According to GGA-PBEsol, Ca2ZnN2 (space group I4/mmm) (+0.8% biaxial strain in the (001) plane) (remark: without LO-TO splitting) has a highest Γ-point phonon frequency of 683 cm⁻¹.
According to MACE-MPA-0 (machine-learned potential), AgLiTa2O6 (space group R3) (remark: without LO-TO splitting) has a highest Γ-point phonon frequency of 889 cm⁻¹.
At the GGA-PBEsol level, 4H-Ge (space group P63/mmc) (+2.25% biaxial strain in the (10-10) plane, other dimensions held) (remark: without LO-TO splitting) shows a highest Γ-point phonon frequency of 275 cm⁻¹. In experiments on unstrained Ge (diamond, Fd-3m), the highest zone-centre phonon is 300.7 cm⁻¹ (single crystal, 298 K, Raman scattering).
According to SevenNet-l3i5 (machine-learned potential), V6FePd (space group Pm-3) (remark: without LO-TO splitting) has a highest Γ-point phonon frequency of 251 cm⁻¹.
According to GGA-PBE, B2 CsBr (remark: without LO-TO splitting) has a highest Γ-point phonon frequency of 55 cm⁻¹. In the lab, it shows a highest zone-centre phonon of 76.39 cm⁻¹ (measured phonon dispersion).
According to SevenNet-0 (machine-learned potential), ScInO3 (space group R32) (remark: without LO-TO splitting) has a highest Γ-point phonon frequency of 586 cm⁻¹.
At the GGA-PBEsol level, Hf2Zn (space group I4/mmm) (remark: without LO-TO splitting) shows a highest Γ-point phonon frequency of 168 cm⁻¹.
According to PBE+D3(BJ), Ga2SeS (space group P-6m2) (remark: without LO-TO splitting) has a highest Γ-point phonon frequency of 340 cm⁻¹. Experiment gives GaSe0.5S0.5 (alloy, layered hexagonal, P63/mmc) a highest zone-centre phonon of 340 cm⁻¹ (Raman spectroscopy).
According to CHGNet 0.3.0 (machine-learned potential), WNi (space group P4/mmm) (remark: without LO-TO splitting) has a highest Γ-point phonon frequency of 200 cm⁻¹.
According to PET-OMAD-S (machine-learned potential), A-La2O3 ([1-100], [11-20] shear strain component = +4.5%) (remark: without LO-TO splitting) has a highest Γ-point phonon frequency of 355 cm⁻¹. Experimentally, unstrained La2O3 (P-3m1) has a highest zone-centre phonon of 408 cm⁻¹ (single crystal, Raman spectroscopy).
At the GGA-PBEsol level, dyscrasite (Ag3Sb) (space group Pmm2) (remark: without LO-TO splitting) shows a highest Γ-point phonon frequency of 155 cm⁻¹.
According to PET-OMat-S (machine-learned potential), Sc3BBi (space group Pm-3m) (remark: without LO-TO splitting) has a highest Γ-point phonon frequency of 491 cm⁻¹.